Calculated properties

According to PBEsol, AlScBi₂O₆ (R3) (remark: without LO-TO splitting) has a maximum zone-center phonon frequency (no LO-TO splitting) of 692 cm^-1.

At the PET-OMAD-S (machine-learned potential) level, Cs2TiCl4Br2 (C2/m) shows a formation enthalpy of -1.8 eV atom⁻¹.

According to TASK, SrHN (I4mm) has a CBM effective mass of 0.38 m0.

At the HSE06 level, CsGeAs (P3m1) shows a theoretical band-gap energy of 0.5 eV.

In experiments on Ca3SiO (Imma), a = 6.67, b = 9.43, c = 6.67 Å (powder X-ray diffraction, on the paper's own axes). According to HSE06, Ca₃SiO (Imma) (-1% (001) biaxial strain) has an a-axis lattice constant of 6.579 angstrom, a lattice parameter b of 9.306 angstrom, a c-axis lattice parameter of 6.700 angstrom, a crystallographic density D_x of 2.661 g/cm3, a ⟨d_NN⟩ of 2.495 angstrom and a minimum distance from Ca to its nearest neighbors of 2.340 angstrom.

According to PET-OMat-S (machine-learned potential), Cu₂RhMg₃ (P3̄m1) has an isotropic shear modulus μ (Hill approximation) of 29.13 GPa, a VRH-averaged elastic modulus E of 78.37 GPa, a single-crystal elastic constant C11 of 152.7 GPa, a single-crystal elastic constant C12 of 62.27 GPa, a single-crystal elastic constant C13 of 43.15 GPa and a single-crystal elastic constant C33 of 157.2 GPa.

According to r2SCAN, SnCaSe₂ (P4/mmm) (remark: doubtful: the cell and its end members may not have kept one structure) has an energy of mixing ΔE_mix (reference states: SnSe and CaSe, both in space group Fm3̄m) of 14.53 meV atom⁻¹.

At the PBEsol level, AlInZn₃Se₅S (R3) shows a bulk modulus K of 46 GPa.

At the LDA level, GaFe₃Si₂ (P6/mmm) (+1.6% (0001) biaxial strain, out-of-plane dimension fixed) shows a magnetic moment of 0.0 μ_B/atom.

According to r2SCAN, omega-Nb (P6/mmm) (+3% uniaxial strain along [1-100], other dimensions held) has an electronic DOS in a window of about ±0.2 eV centered on the Fermi energy of 0.988 states/eV per atom, a ⟨v_F⟩ of 4.643 10⁵ m/s, a strain energy of 13.30 meV atom⁻¹ and a uniaxial stress (tension positive) of 7.365 GPa.

According to PBEsol, antifluorite magnesium methanide (+3% (001) biaxial strain) has a strain energy of 18.50 meV atom⁻¹ and a ⟨σ_∥⟩ (tension positive) of 7.497 GPa.

At the AM05 level, Mg₂CdRbCsO₄ (Cm) (remark: doubtful: it includes the strain energy of another functional's geometry) shows a formation enthalpy of -1.7 eV atom⁻¹.

At the r2SCAN level, Cs2PoI6 (I4/m) shows a lowest q = 0 optical phonon frequency ν_opt (minus sign if imaginary) of 11.71 cm^-1, an orientationally averaged electronic relative permittivity ε_r,∞ of 4.472, an orientationally averaged refractive index in the long-wavelength limit of 2.115 and a birefringence (n_e − n_o) of -0.007.

At the MACE-MPA-0 (machine-learned potential) level, MgZn4SeTe4 (Imm2) (+1.2% uniaxial strain along [001]) shows an average volume per atom of 30 Å³ per atom.

At the rev-vdW-DF2 level, AgPd₇ (Fm3̄m) shows a theoretical band-gap energy of 0.0 eV.

According to SOGGA, IrV₂C (R3m) has an electronic DOS in a window of about ±0.2 eV centered on the Fermi energy of 0.587 states/eV per atom and a ⟨v_F⟩ of 3.016 10⁵ m/s.

According to WC, CuPdScGe₂ (I4̄m2) (-3.6% (001) biaxial strain) has an electronic DOS in a window of about ±0.2 eV centered on the Fermi energy of 0.395 states/eV per atom, a strain energy of 20.69 meV atom⁻¹ and a ⟨σ_∥⟩ (tension positive) of -5.863 GPa.

At the PBEsol level, AgPt₂Pd₂Ca (Imm2) shows an electronic DOS in a window of about ±0.2 eV centered on the Fermi energy of 0.592 states/eV per atom, an isotropic shear modulus μ (Hill approximation) of 63.12 GPa, a VRH-averaged elastic modulus E of 166.1 GPa, an isotropic Poisson ratio (VRH) of 0.316, an isotropic aggregate V_P of 4.418 km s⁻¹ and a speed of sound (shear waves, polycrystal) of 2.292 km s⁻¹.

According to HSE06, Na2PdC2 (P-3m1) (-3.6% uniaxial strain along [0001]) has an average volume per atom of 18 Å³ per atom.

According to HSE06, PbSi₄C₅ (P3m1) has a theoretical direct band gap of 1.896 eV.

According to HSE06, ZnAu₂Sc₂Ag₃ (P4̄m2) has an average volume per atom of 18 Å³ per atom.

At the HSE06 level, ZnCsSb (P6̄m2) (remark: without LO-TO splitting) shows a maximum zone-center phonon frequency (no LO-TO splitting) of 197 cm^-1.

According to HSE06, Cd₄SSe₂Te (P4/mmm) has an electronic DOS in a window of about ±0.2 eV centered on the Fermi energy of 0.061 states/eV per atom.

At the vdW-DF-cx level, SrAuZnGa2 (I-4m2) shows an electronic DOS in a window of about ±0.2 eV centered on the Fermi energy of 0.423 states/eV per atom.

According to PBEsol, HgAg₂GeTe₄ (I4̄) (+1.5% (001) biaxial strain) has an average volume per atom of 32 Å³ per atom.

At the HSE06 level, GaPt₂Hf (P6₃/mmc) (+1.5% (112̄0) biaxial strain) (remark: without LO-TO splitting) shows a maximum zone-center phonon frequency (no LO-TO splitting) of 228 cm^-1.

In the lab, LuVO4 (I41/amd) shows a highest zone-centre phonon of 900 cm⁻¹ (single crystal, polarized micro-Raman spectroscopy). At the PBEsol level, zircon-type LuVO4 (I41/amd) (remark: without LO-TO splitting) shows a maximum zone-center phonon frequency (no LO-TO splitting) of 908 cm^-1.

According to SevenNet-l3i5+D3(BJ) (machine-learned potential), PtZr₂S₃Se₃ (P3m1) has a bulk modulus K of 52 GPa.

At the PET-MAD-S 1.6 (machine-learned potential) level, CaScTaPt2 (I-4m2) shows a single-crystal elastic constant C44 of 36.67 GPa, an isotropic Poisson ratio (VRH) of 0.335, an isotropic aggregate V_P of 3.988 km s⁻¹, a speed of sound (shear waves, polycrystal) of 1.987 km s⁻¹ and a Debye temperature (elastic) of 238.4 K.

At the LDA level, Pd₂NbHf₃ (P4mm) (remark: doubtful: it includes the strain energy of another functional's geometry) shows a formation enthalpy of -0.4 eV atom⁻¹.

According to SevenNet-l3i5+D3(BJ) (machine-learned potential), Mg₂KBO₃Cl₂ (R32) has a formation enthalpy of -2.4 eV atom⁻¹.

At the Stillinger-Weber (force field) level, Hg3ZnTe4 (Pm) (-2.4% uniaxial strain along [100]) (remark: without LO-TO splitting) shows a maximum zone-center phonon frequency (no LO-TO splitting) of 257 cm^-1.